Simulation summary

r2SCAN+D3(BJ) predicts that tetragonal bismuth oxychloride (No. 129) has a cell length a of 3.891 Å and a lattice constant c of 7.368 Å. In experiments on it, a = 3.883, c = 7.347 Å (tetragonal).
r2SCAN gives Rh incorporated on the Ni sublattice in PtNiCu₂ (No. 139) (1 in 8) a cell length a of 3.691 Å, a lattice constant c of 7.274 Å, an average distance from the dopant site to its 12 nearest neighbors of 2.626 Å and a relative change in volume per atom of 1.249 %.
HSE06 gives Hf incorporated on the Ti sublattice in Zr₂TiSiO₈ (No. 35) (1 in 4) a cell length a of 6.518 Å, a b-axis lattice constant of 6.567 Å, a lattice constant c of 6.129 Å, an average distance from the dopant site to its 6 nearest neighbors of 2.067 Å and a relative change in volume per atom of 1.318 %.
r2SCAN gives S substituting for N in Hf3GaN2 (P63/mmc) (1 in 16) a cell length a of 3.202 Å, a lattice constant c of 19.37 Å, an average distance from the dopant site to its 6 nearest neighbors of 2.434 Å and a relative change in volume per atom of 1.773 %.
r2SCAN predicts that Na incorporated on the Ca sublattice in CaSn₂O₄ (No. 74) (25% Na) has a cell length a of 6.264 Å, a b-axis lattice constant of 7.417 Å, a lattice constant c of 9.066 Å, an average distance from the dopant site to its 6 nearest neighbors of 2.488 Å and a relative change in volume per atom of -2.292 %.
r2SCAN gives Zn incorporated on the Na sublattice (site 1 of 2) in weberite-type Na₂Te₂O₇ (1 in 8) a cell length a of 7.278 Å, a b-axis lattice constant of 10.26 Å, a lattice constant c of 7.303 Å, an average distance from the dopant site to its 8 nearest neighbors of 2.422 Å and a relative change in volume per atom of -0.388 %.
r2SCAN+rVV10 predicts that SnSbAs₂ (No. 160) has a cell length a of 3.946 Å and a lattice constant c of 22.87 Å.
r2SCAN gives Hf2TiPt2Ni2As4 (Pm) a cell length a of 6.411 Å, a b-axis lattice constant of 3.828 Å and a lattice constant c of 7.389 Å.
HSE06 predicts that Br incorporated on the P sublattice in chalcopyrite-type zinc tin phosphide (12.5% Br) has a cell length a of 5.729 Å, a lattice constant c of 11.65 Å, an average distance from the dopant site to its 4 nearest neighbors of 2.841 Å and a relative change in volume per atom of 4.691 %.
r2SCAN gives Ge₁₀SiC (No. 8) a cell length a of 14.39 Å, a b-axis lattice constant of 3.856 Å and a lattice constant c of 9.251 Å.
rev-vdW-DF2 predicts that MnGe₂Cl₆ (No. 12) has a cell length a of 13.55 Å, a b-axis lattice constant of 3.794 Å and a lattice constant c of 8.182 Å.
r2SCAN gives Zn incorporated on the Al sublattice in Ti₈Al₂CN₅ (No. 164) (16.7% Zn) a cell length a of 2.995 Å, a lattice constant c of 23.38 Å, an average distance from the dopant site to its 12 nearest neighbors of 2.907 Å and a relative change in volume per atom of 0.043 %.
r2SCAN predicts that As incorporated on the S sublattice in Cu₂ZnSiS₂Se₂ (No. 5) (1 in 8) has a cell length a of 12.10 Å, a b-axis lattice constant of 5.370 Å, a lattice constant c of 5.378 Å, an average distance from the dopant site to its 4 nearest neighbors of 2.333 Å and a relative change in volume per atom of 1.039 %.
r2SCAN gives Mo incorporated on the Sc sublattice in delafossite ScCuO₂ (No. 166) (1 in 7) a cell length a of 3.219 Å, a lattice constant c of 17.14 Å, an average distance from the dopant site to its 6 nearest neighbors of 2.135 Å and a relative change in volume per atom of -0.028 %.
r2SCAN predicts that As incorporated on the Se sublattice in Ba₃SeF₃ (No. 148) (1 in 4) has a cell length a of 7.759 Å, a lattice constant c of 22.55 Å, an average distance from the dopant site to its 6 nearest neighbors of 3.218 Å and a relative change in volume per atom of 0.368 %.
r2SCAN+D3(BJ) gives V substituting for W (next to 6 S) in NbW3S6Se2 (Imm2) (1 in 6) a cell length a of 3.246 Å, a b-axis lattice constant of 24.80 Å, a lattice constant c of 5.611 Å, an average distance from the dopant site to its 6 nearest neighbors of 2.376 Å and a relative change in volume per atom of -0.428 %.
r2SCAN gives Hf₃Ge (No. 1) a cell length a of 5.431 Å, a b-axis lattice constant of 8.199 Å and a lattice constant c of 8.199 Å.
r2SCAN predicts that Pb substituting for Ir in a sheet of IrSF (1 in 12) has a cell length a of 3.369 Å, a vertical distance between the top and bottom atoms of 2.532 Å, an average distance from the dopant site to its 6 nearest neighbors of 2.699 Å and a per-atom area change ΔA/A0 of 1.081 %.
rVV10 predicts that Bi incorporated on the Se sublattice (site 2 of 2) in SeO₂ (selenium dioxide) (No. 26) (1 in 8) has a cell length a of 5.239 Å, a b-axis lattice constant of 4.350 Å, a lattice constant c of 8.039 Å, an average distance from the dopant site to its 3 nearest neighbors of 2.234 Å and a relative change in volume per atom of 4.140 %.
PBEsol predicts that Ge incorporated on the In sublattice in HfCoPtIn (No. 160) (1 in 8) has a cell length a of 4.503 Å, a lattice constant c of 11.01 Å, an average distance from the dopant site to its 8 nearest neighbors of 2.650 Å and a relative change in volume per atom of -0.914 %.
r2SCAN predicts that Nb₂Co₃Ge (No. 194) has a cell length a of 4.855 Å, a lattice constant c of 7.596 Å, a density of 9.324 g/cm3, a mean distance to the closest neighbouring atom of 2.484 Å and a shortest nearest-neighbor distance of 2.351 Å.
PBEsol gives Se incorporated on the Sb sublattice in U₂SbN₂ (No. 164) (1 in 6) a cell length a of 3.813 Å, a lattice constant c of 7.065 Å, an average distance from the dopant site to its 18 nearest neighbors of 3.430 Å and a relative change in volume per atom of -1.115 %.
r2SCAN gives N incorporated on the O sublattice (6-fold site) in antiferrodistortive strontium titanate (16.7% N) a cell length a of 5.544 Å, a lattice constant c of 7.957 Å, an average distance from the dopant site to its 2 nearest neighbors of 2.006 Å and a relative change in volume per atom of 2.077 %.
PBEsol predicts that As incorporated on the S sublattice in hexagonal lanthanum oxysulfide (under +3% of biaxial strain in the (0001) plane, 16.7% As) has a cell length a of 4.141 Å, a lattice constant c of 6.763 Å, an average distance from the dopant site to its 6 nearest neighbors of 3.105 Å and a relative change in volume per atom of 1.199 %.
r2SCAN predicts that S incorporated on the Te sublattice (site 2 of 7) in CdZn₇SeTe₇ (No. 1) (1 in 14) has a cell length a of 4.275 Å, a b-axis lattice constant of 8.249 Å, a lattice constant c of 13.35 Å, an average distance from the dopant site to its 4 nearest neighbors of 2.445 Å and a relative change in volume per atom of -2.239 %.
r2SCAN predicts that Pt incorporated on the Ag sublattice (site 1 of 2) in Pd₁₂Ag₃Ga (No. 123) (1 in 6) has a cell length a of 3.959 Å, a lattice constant c of 15.55 Å, an average distance from the dopant site to its 12 nearest neighbors of 2.779 Å and a relative change in volume per atom of -0.396 %.
r2SCAN gives MgY₂S₃ (No. 164) a cell length a of 3.824 Å and a lattice constant c of 9.538 Å.
r2SCAN gives Se incorporated on the Sb sublattice (site 2 of 5) in In₄Ga₄As₃Sb₅ (No. 25) (1 in 10) a cell length a of 4.371 Å, a b-axis lattice constant of 4.357 Å, a lattice constant c of 24.72 Å, an average distance from the dopant site to its 4 nearest neighbors of 2.681 Å and a relative change in volume per atom of -0.245 %.
r2SCAN gives As incorporated on the Si sublattice (4-fold site) in SrRuSi₃ (No. 107) (1 in 27) a cell length a of 4.258 Å, a lattice constant c of 10.07 Å, an average distance from the dopant site to its 4 nearest neighbors of 2.551 Å and a relative change in volume per atom of 0.637 %.
r2SCAN+D3(BJ) gives Te incorporated on the Br sublattice in AuSe₆Br₂ (No. 2) (1 in 6) a cell length a of 4.395 Å, a b-axis lattice constant of 7.698 Å, a lattice constant c of 7.988 Å, an average distance from the dopant site to its nearest neighbor of 2.654 Å and a relative change in volume per atom of 0.948 %.
PBEsol gives Heusler MnFe₂Si a cell length a of 5.520 Å. Measurements on it find a = 5.685 Å (polycrystal, 295 K, X-ray diffraction).
r2SCAN predicts that Si incorporated on the Ga sublattice (site 2 of 3) in Ga₃AlBAs₅ (No. 8) (1 in 15) has a cell length a of 12.83 Å, a b-axis lattice constant of 3.905 Å, a lattice constant c of 9.496 Å, an average distance from the dopant site to its 4 nearest neighbors of 2.380 Å and a relative change in volume per atom of -0.004 %.